r²SCAN gives TaGe2 (space group P4/nmm) a phonon resistivity ρph perpendicular to c at T = 300 K of 21.05 μΩ-cm, a phonon-limited electrical resistivity ρc at 300 K of 73.78 μΩ-cm, an electron-phonon interaction constant lambda of 0.431 and an electron mean free path (EMFP) at 300 K of 6.372 nm. Measurements on TaGe2 (CrSi2 type, P6222) find a resistivity of 35 μΩ cm (298 K). Measurements on TaGe2 (P6222) find a resistivity of 70.5 μΩ cm (298 K).

PET-OMat-S (machine-learned potential) gives Hf2NiAg (space group Fm-3m) a bulk elastic modulus of 130 GPa.

r²SCAN predicts that Pb2GeSSe2 (space group Imm2) has a frequency of the lowest Γ-point optical mode (negative values denote imaginary frequencies) of -103.7 cm-1.

PBEsol predicts that In4IrCoSr2 (space group Amm2) has an electronic density of states near the Fermi level (within about 0.2 eV) of 0.681 states/eV per atom.

PET-OMAD-S (machine-learned potential) gives In5RhSc (space group P4/mmm) a Hill shear modulus of 33.73 GPa, an aggregate Young's modulus Y (VRH) of 88.69 GPa, a c11 of 129.0 GPa, a c12 of 43.41 GPa, a c13 of 63.93 GPa and a c33 of 117.4 GPa.

r²SCAN+D3(BJ) predicts that Sc3LuC2F4 (space group Cm) has a crystal density of 5.086 g cm⁻³, an avg. NN distance rNN of 2.221 Å, a cell parameter a of 14.26 Å, a lattice parameter b of 3.307 Å, a c lattice constant of 5.724 Å and an angle β between the conventional lattice vectors a and c of 97.65 °.

LDA gives HfSi2C3 (space group Imm2) a harmonic average of the effective mass of holes over crystal directions of 0.908 m_e.

GW (G0W0 from HSE06) predicts that CoCaAgH6 (space group F-43m) has a calculated band gap of 4.05 eV.

rVV10 predicts that LaCa2P2 (space group R-3m) has an electronic density of states near the Fermi level (within about 0.2 eV) of 0.353 states/eV per atom, a Hill shear modulus of 11.18 GPa, an aggregate Young's modulus Y (VRH) of 29.67 GPa, a c11 of 75.54 GPa, a c12 of 20.30 GPa and a c13 of 11.10 GPa.

r²SCAN predicts that TiSe2 (titanium diselenide) (space group Fd-3m) has a volume per atom of 22.6 Å³ per atom. When TiSe2 (P-3m1) is measured, the volume is 21.60 Å³/atom (diffraction).

r²SCAN predicts that ilmenite-type ZnSnO3 (space group R-3) has a frequency of the lowest Γ-point optical mode (negative values denote imaginary frequencies) of 118.4 cm-1.

PBEsol gives In4AlP5 (space group I-4) a ΔHf of -0.28 eV per atom.